Simulation summary

formula & space group & case & functional & result & expt. \\
\hline
orthorhombic BaSi & #63 & - & GGA-PBE & formation energy per atom -0.43 eV/atom & formation enthalpy -100.2 kJ/mol (powder, Knudsen effusion vapour pressures) \\
tetragonal AgCo & #123 & - & GGA-PBEsol & N(E) within ~0.4 eV of E$_F$ 1.194 states/eV per atom; electron spin polarization in an energy window around E$_F$ -75.79 %; maximum local spin moment 1.735 Bohr magnetons & - \\
trigonal AlGaInAs$_3$(11$\bar{2}$0) slab & #156 & 6.2 Å film & GGA-PBE & electron affinity χ 4.65 eV & - \\
rhombohedral Al$_3$GaP$_2$Sb$_2$(11$\bar{2}$0) slab & #160 & 10.4 Å film & GGA-PBE & surface energy σ 0.48 J/m2 & - \\